Calculated properties

formula, space group, system, experiment, theory, remark, average volume per atom [Å^3/atom]
TiHf2S2Se4, C2, -, -, rVV10, -, 23.9
BrSeV, "P21/m, #11", under 2 GPa, -, PET-OMat-S+D3(BJ) (machine-learned potential), doubtful: it relaxed to a cell whose proportions differ from the given one's by over 8%, 19.6
MoSn2, "I4/mcm, #140", -, -, HSE, -, 20.5
Na2RbS6Sc3, "Cm, #8", -, -, PET-OMAD-S (machine-learned potential), -, 21.5
Al2GaN3, "Immm, #71", under 6 GPa, -, LDA, -, 8.4
O8Sn3Zn2, "C2/m, #12", -, -, GGA-PBEsol, -, 12.4
NaGeAs, P63mc, -, -, AM05, -, 23.5
Zr4IrGa, I422, -, -, HSE12s, -, 20.0
Zr8Sn3Ge, I4mm, -, -, GGA-PBEsol, -, 21.6
chalcopyrite GeMgP2, -, -, -, GGA-PBEsol, -, 21.9
F5KTi, "Immm, #71", -, -, r2SCAN+D3(BJ)-ATM, -, 17.8
CuNbNi2, "P4/mmm, #123", -, -, r²SCAN, -, 12.7
half-Heusler CoSbTi, -, +2.4% biaxial strain parallel to (001), -, GGA-PBEsol, -, 17.0
Ti2W, "I4/mmm, #139", +1.5% biaxial strain parallel to (001), -, HISS, -, 16.7
Cd2HgMgS4, "I-42m, #121", -, -, GGA-PBEsol, -, 24.3
NiTa7, "P4/mmm, #123", -, -, r²SCAN, -, 17.1
AsBa3H3Mg3P2, "R3, #146", -, -, LAK, -, 22.3
Br6Cs2Te, "I4/mmm, #139", -, Br6Cs2Te (Fm-3m): volume 35.71 Å³/atom (diffraction), HSE, -, 39.2
MgPdTe, "F-43m, #216", -, -, GGA-PBEsol, -, 21.2
Lu3S2Se, "P-3m1, #164", -, -, GAM, -, 21.6
AgInI4, I-4, -, -, r²SCAN, -, 43.2
AlBSb2, "P-4m2, #115", -, -, r²SCAN, -, 23.7
BaGaHgZn2, "Imm2, #44", under 2 GPa, -, GGA-PBEsol, -, 21.9
PdS, "P42/mmc, #131", -, PdS (P42/m): volume 17.07 Å³/atom (diffraction), PET-OMAD-S (machine-learned potential), -, 18.3